Calculated properties

crystal; space group; system; functional; remark; result; lab value
CuCdAlS3; Cm, #8; -; AMSET without the carriers' screening of phonons (r2SCAN's bands fitted to HSE06's, with spin-orbit coupling); -; "mobility of holes at 600 K by AMSET 9 cm²/(V s); peak power factor with holes at 600 K by AMSET 8.0 μW/(cm K²); Seebeck coefficient with 10¹⁹ holes per cm³ at 600 K by AMSET 455 μV/K; peak figure of merit with holes at 600 K for an assumed lattice 0.40; mobility of holes at 600 K by AMSET along the second-best axis 4 cm²/(V s); rate at which polar phonons scatter holes in the pure crystal at 600 K 192.4 per ps"; -
Y2B4C; Immm; -; r2SCAN; -; "density 4.75 g/cm³; energy above competing phases -6 meV/atom; cohesive energy 6.45 eV/atom; states at Fermi level 0.22 per eV per atom"; -
LiNi4Zn8; I4/mmm, #139; -; r2SCAN; -; "density 7.28 g/cm³; energy above competing phases 1 meV/atom; cohesive energy 2.68 eV/atom; states at Fermi level 0.38 per eV per atom"; -
AgCdGaTe3; Cm, #8; -; r2SCAN+rVV10; -; "lattice thermal conductivity along a at 300 K by the Boltzmann equation in r2SCAN 1.42 W/(m K); lattice thermal conductivity along b at 300 K by the Boltzmann equation in r2SCAN 1.88 W/(m K); lattice thermal conductivity along c at 300 K by the Boltzmann equation in r2SCAN 1.47 W/(m K); free path beyond which half of the heat is carried at 300 K by the Boltzmann equation in r2SCAN 41.5 nm; mean lattice thermal conductivity with one isotope of each element at 300 K by the Boltzmann equation in r2SCAN 1.61 W/(m K); share of the heat-carrying phonons' scattering that is by four-phonon collisions at 300 K by the Boltzmann equation in r2SCAN 30.0 %"; -
LaScGe2O7; C2, #5; -; r2SCAN; -; formation energy -2.78 eV/atom; -
Zr5GeSb3; P6_3/mcm, #193; -; r2SCAN; -; "spin polarisation of the current, negative for the minority spin 0.00 %; lowest plasma frequency of any direction 2.44 eV; highest plasma frequency of any direction 3.27 eV; resistivity times mean free path 25.8 10⁻¹⁶ Ω m²; resistivity times mean free path, along the best axis 18.5 10⁻¹⁶ Ω m²; resistivity times mean free path, along the worst axis 32.2 10⁻¹⁶ Ω m²"; -
ScMo; Pm-3m; (211) surface; PBEsol; -; work function 3.16 eV; -
h-yttrium indate; -; -; TASK; -; theoretical excess of the least direct gap over the band gap in TASK 0.24 eV; -
AcB6; Pm-3m; -; Meep, on r2SCAN; -; "wire-grid extinction ratio at 365 nm 12.3 dB; wire-grid transmittance at 365 nm 77 %"; -
Ti3Si; P42/n; (510) surface; PBEsol; -; work function 3.83 eV; -
Sc2WC2; C2/c, #15; (131) slab; r2SCAN; -; work function 3.52 eV; -
LiCaPb; P-6m2, #187; -; the Boltzmann equation for a metal (r2SCAN, scaled by Ziman's formula, with PBEsol's spin-orbit correction); -; phonon-limited resistivity at 77 K by Ziman's formula in r2SCAN, with any correction for spin-orbit coupling 15.08 μΩ cm; -
Li2ZnGeO4 (lithium zinc orthogermanate); Pc, #7; -; r2SCANh; -; formation energy -2.06 eV/atom; -
spinel AgIn5S8; -; -; Boltzmann equation in r2SCAN; -; "share of the lattice thermal conductivity that is tunnelling between modes at 300 K by the Boltzmann equation in r2SCAN 10.98 %; ratio of the best direction's lattice thermal conductivity to the worst's at 300 K by the Boltzmann equation in r2SCAN 1.00; lattice thermal conductivity in its worst direction at 300 K by the Boltzmann equation in r2SCAN 2.29 W/(m K); mean width of the phonons, as a share of their frequency, at 300 K by the Boltzmann equation in r2SCAN 3.11 %"; -
Zr3SnN; Pm-3m, #221; -; r2SCAN; the magnetic order is undecided; "largest atomic moment 0.23 μB; magnetisation 0.24 T; size of the spin polarisation at Fermi level 53 %; lead of parallel spins over the best other order 6 meV per magnetic atom"; -
ZnAl2GeN4; I-42m, #121; -; PBEsol, with HSE06's band energies; -; "weighted electron mobility, the mobility times the density-of-states mass to the power 3/2 140 cm²/(V s); electron mobility along c, where the crystal is tetragonal, trigonal or hexagonal 790 cm²/(V s)"; -
Ti3VC4; Cmmm, #65; -; r2SCAN; -; "phonon-limited resistivity at 300 K along the best direction in r2SCAN 21.63 μΩ cm; ratio of the highest to the lowest resistivity by direction in r2SCAN 1.29; phonon-limited resistivity at 77 K by Ziman's formula in r2SCAN 1.81 μΩ cm; rise of the phonon-limited resistivity with temperature at 300 K in r2SCAN 0.469 % per K; Drude lifetime of the electrons at 300 K in r2SCAN 9.1 fs; plasma energy in r2SCAN 4.65 eV"; -
LiSc3O4; Pm-3m, #221; -; Meep, on r2SCAN; -; "wire-grid extinction ratio at 365 nm -0.3 dB; wire-grid transmittance at 365 nm 67 %"; -
B2AsP; I-42d, #122; -; r2SCAN+rVV10; -; "density 4.21 g/cm³; energy above competing phases 9 meV/atom; cohesive energy 5.11 eV/atom"; -
Cu2Mn3O8; C2/m; -; r2SCAN; -; bulk modulus 161 GPa; -
Ba2ZnSi3; Fmmm, #69; -; r2SCAN; -; "ratio of the second-greatest to the greatest of the three principal plasma energies 0.92; share of sunlight that a flat surface absorbs 60 %; transmittance of daylight through a film 10 nm thick 36 %; plasmonic quality −ε1/ε2 at 633 nm 0.00; reflectance at 633 nm 32 %; contrast of the reflectance between polarisations at 633 nm 16 points"; -
gamma-P3N5; Imm2; -; r2SCAN; with a line 90% as strong at 1162 cm⁻¹; strongest Raman line between 700 and 1400 cm⁻¹ 899 cm⁻¹; -
ZrReSi; P-62m, #189; spin-orbit: if heavy; Ziman's formula (on r2SCAN's electron-phonon coupling, with PBEsol's spin-orbit correction); -; rise of the phonon-limited resistivity with temperature at 300 K in r2SCAN, with any correction for spin-orbit coupling 0.392 % per K; -
wurtzite-derived Zn2PN3; -; -; Slack's formula on r2SCAN's elastic constants; -; lattice thermal conductivity at 300 K by Slack's formula 16.9 W/(m K); -
MnPd19; P4/mmm; -; r2SCAN; -; bulk modulus 180 GPa; -
GaSb (gallium(III) antimonide); -; -; r2SCAN; -; "lattice thermal conductivity along a at 300 K by the Boltzmann equation in r2SCAN 37.98 W/(m K); lattice thermal conductivity along b at 300 K by the Boltzmann equation in r2SCAN 37.98 W/(m K); lattice thermal conductivity along c at 300 K by the Boltzmann equation in r2SCAN 37.98 W/(m K); free path beyond which half of the heat is carried at 300 K by the Boltzmann equation in r2SCAN 660.0 nm; mean lattice thermal conductivity with one isotope of each element at 300 K by the Boltzmann equation in r2SCAN 38.84 W/(m K); share of the heat-carrying phonons' scattering that is by four-phonon collisions at 300 K by the Boltzmann equation in r2SCAN 18.6 %"; thermal conductivity 33 W/(m K) (zincblende, 298 K), thermal conductivity 40 W/(m K) (300 K)
YGaO3; Pnma, #62; temperature: 300; Boltzmann equation in PET-MAD, on a structure that the potential relaxed and DFT didn't; -; "mean lattice thermal conductivity at 300 K by the Boltzmann equation in a learned potential 6.79 W/(m K); lattice thermal conductivity in its best direction at 300 K by the Boltzmann equation in a learned potential 7.55 W/(m K); lattice thermal conductivity in its worst direction at 300 K by the Boltzmann equation in a learned potential 6.09 W/(m K); ratio of the best direction's lattice thermal conductivity to the worst's at 300 K by the Boltzmann equation in a learned potential 1.24; mean lattice thermal conductivity with one isotope of each element at 300 K by the Boltzmann equation in a learned potential 6.80 W/(m K); mean width of the phonons, as a share of their frequency, at 300 K by the Boltzmann equation in a learned potential 2.36 %"; -
Sc3IrO6; R-3, #148; -; HSE06; -; formation energy -2.95 eV/atom; -
Mg2SnSe4; Pnma; -; HSE06; -; formation energy -0.98 eV/atom; -
MgHfO3 (magnesium hafnate); R3c, #161; -; HSE06, with r2SCAN's spin-orbit correction; -; theoretical band gap in the photodiode 6.85 eV; -
MnSnF6; R-3; temperature: 300; Boltzmann equation in the hybrid HSE06; without scattering by spins; "mean lattice thermal conductivity at 300 K by the Boltzmann equation in HSE06 1.61 W/(m K); lattice thermal conductivity in its worst direction at 300 K by the Boltzmann equation in HSE06 1.54 W/(m K); ratio of the best direction's lattice thermal conductivity to the worst's at 300 K by the Boltzmann equation in HSE06 1.14"; -
Sr2PtSi3; P6/mmm, #191; -; r2SCAN; -; formation energy -0.82 eV/atom; -